With r²SCAN, we obtain for the (010) surface of SrInAlTe4 (I222) a surface energy of 0.17 J/m2.
With r2SCAN+rVV10, we obtain for LiBeBO3 (P2_1/c) a shear modulus of 59 GPa and a Young's modulus of 148 GPa.
With HSE06, we obtain for Cd4TeSe2S (I-42m) a volume of 29.5 Å³/atom.
With HSE06, we obtain for Mg4VO5 (C2/m) a formation energy of -2.73 eV/atom.
With r²SCAN, we obtain for titanium trisulfide (P2_1/m) a holes' distance to the next band at their edge of 0.11 eV.
With r²SCAN, we obtain for SrZn2P2 (P-3m1) a calculated least direct gap of 1.26 eV. Experiment gives it a smallest direct gap of 1.89 eV (powder, diffuse reflectance).
With r²SCAN, we obtain for RbBiO2 (C2/c) a net magnetic moment of 0.00 μB/atom.
Calculations on MgTeO4 (P2_1/c) with r2SCAN, averaged at 300 K, over all directions yield a mean hole mass of 1.97 mₑ.
Calculations on a (01-12)-oriented surface of Li6Si (R-3m) with r²SCAN yield a surface energy of 0.60 J/m2.
With PBE0, we obtain for MgSc2O4 (Fd-3m) a volume of 11.9 Å³/atom.
Calculations on Er3Sb2Se (Immm) with r²SCAN yield a formation energy of -1.56 eV/atom.
With a search for surface states (r2SCAN), we obtain for Ba3WO6 (Fm-3m) (remark: a learned potential puts a cut that couldn't be used 0.20 J/m² lower; the crystal distorts in a learned potential) a calculated reach of empty surface states into the gap of 0.00 eV, a calculated reach of filled surface states into the gap of 0.54 eV and a calculated part of the gap that surface states fill of 0.54 eV.
Calculations on ilmenite-type CuVO3 (R-3) with DD-r2SCANH with spin-orbit coupling yield an excess of the least direct gap over the band gap by DD-r2SCANH of 0.04 eV.
Calculations on a (110)-oriented surface of W15InB16 (C2) with r²SCAN yield a surface energy of 2.22 J/m2.
With band alignment in G0W0 (on r2SCAN's bands), we obtain for a (110)-oriented surface of luzonite-type In0.25Ga0.75P an ionisation energy by G0W0 of 6.16 eV, an electron affinity by G0W0 of 3.92 eV, a margin for making hydrogen at pH 7 by G0W0 of 0.11 eV, a margin for making oxygen at pH 7 by G0W0 of 0.90 eV and a limiting margin for splitting neutral water by G0W0 at the most stable face of 0.11 eV.
Calculations on FeCo4 (R-3m) with r²SCAN yield a volume of 11.1 Å³/atom.
With r²SCAN, we obtain for Ag2Te4O11 (P-1) (remark: without LO-TO splitting) a highest zone-center phonon frequency of 776 cm-1.
With r2SCAN for the defects, against the other code's G0W0 band edges, we obtain for BaCaAl4O8 (Imm2) a n-type doping limit below G0W0's conduction-band bottom of 0.28 eV.
With r²SCAN, we obtain for Sr5PbNb36O96 (Pm) a net magnetic moment of 0.00 μB/atom.
With Boltzmann equation in r2SCAN+rVV10, we obtain for SnGe2As3 (C2/m) (temperature: 300) a mean lattice thermal conductivity at 300 K by the Boltzmann equation in r2SCAN of 10.75 W/(m K), a lattice thermal conductivity in its worst direction at 300 K by the Boltzmann equation in r2SCAN of 2.16 W/(m K), a ratio of the best direction's lattice thermal conductivity to the worst's at 300 K by the Boltzmann equation in r2SCAN of 9.70, a mean width of the phonons, as a share of their frequency, at 300 K by the Boltzmann equation in r2SCAN of 0.49 % and a share of the lattice thermal conductivity that is tunnelling between modes at 300 K by the Boltzmann equation in r2SCAN of 0.39 %.
With PET-MAD, by classical dynamics at 300 K, we obtain for Ir3Si2 (P-3m1) (temperature: 1600) a linear thermal expansion at 300 K in dynamics under a universal potential of 8.7 10⁻⁶/K.
Calculations on Co2ZnSi (P4/mmm) with r2SCAN, from the Fermi surface yield a mean plasma frequency of 4.19 eV.
With r²SCAN, we obtain for Ni47PdCu16 (I4/mmm) a volume of 10.8 Å³/atom.
Calculations on Ca6Zn23 (Fm-3m) with r2SCAN+rVV10 (remark: the magnetic order is undecided) yield a net magnetic moment of 0.03 μB/atom.
Calculations on K2Y2Bi2S (I4/mmm) with r2SCAN+rVV10 yield a volume of 35.0 Å³/atom.
Calculations on Ta11MoSi24 (C2) with r²SCAN yield a bulk modulus of 198 GPa.
Calculations on YCo2Si2 (I4/mmm) with r²SCAN yield a spin polarisation of the current, negative for the minority spin of 0.00 %, a lowest plasma frequency of any direction of 3.47 eV, a highest plasma frequency of any direction of 5.08 eV, a resistivity times mean free path of 14.9 10⁻¹⁶ Ω m², a resistivity times mean free path, along the best axis of 10.8 10⁻¹⁶ Ω m² and a resistivity times mean free path, along the worst axis of 18.3 10⁻¹⁶ Ω m².
Calculations on Fe6Ge2Si (P-62m) with r²SCAN yield a net magnetic moment of 1.46 μB/atom.
Calculations on Tl2ZnGeTe4 (I-42m) with a fit to the RPA's screening (on r2SCAN's bands) yield an inverse range of the screening of 1.16 Å⁻¹.
With r2SCAN+rVV10, we obtain for a neutral missing bismuth atom in bismuth oxyselenide (I4/mmm) (Bi-rich conditions) a formation energy of 4.08 eV.
With vdW-DF-cx, we obtain for Mg3MoO6 (R3) a formation energy of -2.54 eV/atom.
With PBEsol, we obtain for a (210)-oriented surface of Sc3TlB (Pm-3m) a surface energy of 1.58 J/m2.